When FNa3Te [Pm-3m] (at 6 GPa) is calculated with B1WC, the calculated bandgap energy is 4.0 eV.
When anatase-type tin(IV) oxide [I41/amd] is calculated with r2SCAN0, the calculated bandgap energy is 4.5 eV. As measured, SnO2 (rutile, P42/mnm) has a band gap of 3.8 eV (powder, UV-vis-NIR diffuse reflectance).
We ran DFT-LDA on F6ScY [Fm-3m] and found that its calculated bandgap energy is 7.0 eV.
When zinc hexafluorostannate [P312] is calculated with DD-RSH-CAM, the calculated bandgap energy is 10.5 eV.
We ran DFT (PBEsol) on AuMgSe4Zn2 [I-42m] and found that its calculated bandgap energy is 0.0 eV.
We ran AM05 on ordered HgSe0.25Te0.75 [Amm2] and found that its calculated bandgap energy is 0.0 eV.
When Al2In2Sb5Tl [Imm2] is calculated with r2SCAN0, the calculated bandgap energy is 1.2 eV.
We ran HSE06 hybrid DFT on ordered NbNiSi0.25Ge0.75 [I4mm] (+1.5% uniaxial strain along [110]) and found that its calculated bandgap energy is 0.0 eV.